Calculated properties

| formula | space group | case | method | remark | result | experiment |
|---|---|---|---|---|---|---|
| tetragonal cadmium germanium arsenide | I-42d, #122 | constrained to the ZnGeAs2 lattice | HSE | - | theoretical smallest direct gap 1.290 eV | unstrained CdGeAs2 (I-42d): band gap 0.53 eV |
| cubic TiIrMgAl | F-43m, #216 | - | HSE | - | theoretical band gap 1.65 eV | - |
| HfZrTiS6 | P3m1 | - | PET-OMat-S+D3(BJ) (machine-learned potential) | - | lowest optical phonon at the zone centre (negative if imaginary) -48.15 cm⁻¹ | - |
| monoclinic ordered GeS0.5Se0.25Te0.25 | Cm, #8 | - | PET-OMAD-S (machine-learned potential) | - | energy of formation -0.20 eV per atom | - |
| tetragonal Hf4PtPd | P4/mmm, #123 | - | HSE | - | lowest optical phonon at the zone centre (negative if imaginary) 54.89 cm⁻¹ | - |
| tetragonal Cu2MgGeSe4 | I-42m, #121 | - | HSE | - | theoretical band gap 1.31 eV | - |
| trigonal Ga3PAs2 | P3m1, #156 | - | GFN1-xTB (tight binding) | - | volume 23.5 Å³ per atom | - |
| CdI2-type silicon disulfide | - | - | vdW-DF-cx | - | volume 18.0 Å³ per atom | SiS2 (I-42d): volume 21.34 Å³/atom (diffraction) |
| orthorhombic Ti3MoIr2 | Cmmm, #65 | (001) biaxial strain, ε = -1% | HISS | - | volume 14.5 Å³ per atom | - |
| orthorhombic ordered Cs0.5Rb0.5KZnO2 | Amm2, #38 | - | DSH+SOC | - | theoretical band gap 5.13 eV | - |
| trigonal CsGeSbI6 | P312, #149 | - | LAK | - | theoretical band gap 2.62 eV | - |
| orthorhombic Zr2NbCo6Sn3 | Immm, #71 | - | r²SCAN+rVV10 | - | volume 15.0 Å³ per atom | - |
| monoclinic Sr2Ag3In | Cm, #8 | - | GGA-PBEsol | - | lowest optical phonon at the zone centre (negative if imaginary) 62.24 cm⁻¹ | - |
| NaGaAs | C2/m | -3% biaxial strain in the (001) plane | HSE | without LO-TO splitting | top optical phonon 282 cm⁻¹ | - |
| cubic LaAl | Pm-3m, #221 | constrained to the YAl lattice | PET-OMAD-S (machine-learned potential) | without LO-TO splitting | top optical phonon 243 cm⁻¹ | - |
| Sr5Ca3N4Se | Cm | - | HSE | - | volume 25.6 Å³ per atom | - |
| orthorhombic Sc4Mo2AsTe | Cmmm, #65 | - | HSE | - | volume 21.0 Å³ per atom | - |
| rhombohedral ordered PbS0.125Se0.375Te0.5 | R-3m, #166 | - | GGA-PBEsol | - | mean electron mass 0.13 electron masses | - |
| orthorhombic ordered Cd0.2Hg0.8S0.2Se0.8 | Imm2, #44 | - | GGA-PBEsol | without LO-TO splitting | top optical phonon 233 cm⁻¹ | - |
| tetragonal MnGaGe | P4/nmm, #129 | (100) biaxial strain, ε = -1.2% | r²SCAN+rVV10 | - | density of states within about 0.2 eV of the Fermi level 0.498 states/eV per atom; spin polarisation near the Fermi level -8.35 %; largest spin moment on one atom 3.075 μB; energy relative to the unstrained cell 2.193 meV/atom; mean in-plane stress, positive in tension -2.062 GPa | unstrained MnGaGe (Cu2Sb type, P4/nmm): ordered moment 1.66 μB (for Mn, M(I) site) |
| 2H-tungsten diselenide | - | - | rVV10 | - | volume 21.4 Å³ per atom | volume 20.15 Å³/atom (diffraction) |
| orthorhombic Sc6GaN7 | Immm, #71 | - | MACE-MPA-0 (machine-learned potential) | - | shear modulus (Hill average) 139.6 GPa; Young's modulus (Hill average) 337.6 GPa; Poisson's ratio (Hill average) 0.209; longitudinal speed of sound in a polycrystal 9.075 km/s; transverse speed of sound in a polycrystal 5.502 km/s; elastic Debye temperature 807.8 K | - |
| tetragonal Hf2GaSb3 | P-4m2, #115 | pressure: 1.5 GPa | GGA-PBEsol | - | volume 21.2 Å³ per atom | - |
| MgLaPdAg | R3m | - | r²SCAN+D3(BJ) | - | volume 22.4 Å³ per atom | - |
| ThSi2-type YSi2 | I41/amd | -1.5% biaxial strain in the (110) plane | PET-OMat-S (machine-learned potential) | - | volume 18.9 Å³ per atom | unstrained YSi2 (P6/mmm): volume 17.53 Å³/atom (diffraction) |
| cinnabar (mercury sulfide) | P3_221, #154 | +3% biaxial strain in (0001), no Poisson relaxation | DD-r²SCANH | - | theoretical smallest direct gap 2.731 eV | unstrained HgS (P3121): band gap 2.1 eV (red form) |
| rhombohedral gallium antimonide | R-3m, #166 | -1% [0001] uniaxial strain | HSE12s | - | theoretical smallest direct gap 0.909 eV | unstrained GaSb (zinc blende, F-43m): band gap 0.73 eV (300 K, direct) |
| monoclinic Ba2Pb3SnS6 | C2, #5 | - | LDA | - | mean electron mass 0.22 electron masses | - |
| rhombohedral MgLu2GeO6 | R3, #146 | - | PBEsol+D3(BJ) | - | theoretical smallest direct gap 4.232 eV | - |
| cubic Be4Se3O | P-43m, #215 | - | N12 | - | lowest optical phonon at the zone centre (negative if imaginary) 152.4 cm⁻¹; mean electronic relative permittivity 5.884; long-wavelength refractive index (mean over directions) 2.426; birefringence (extraordinary less ordinary index) 0.000 | - |
| B1 lead(II) sulfide | - | - | LDA | - | bulk modulus 65 GPa | bulk modulus 62 GPa (298 K, adiabatic) |
| Ca2MgPAs | Cmc21 | +2.4% biaxial strain in the (010) plane, other dimensions held | LDA | - | energy relative to the unstrained cell 10.19 meV/atom; mean in-plane stress, positive in tension 2.854 GPa | - |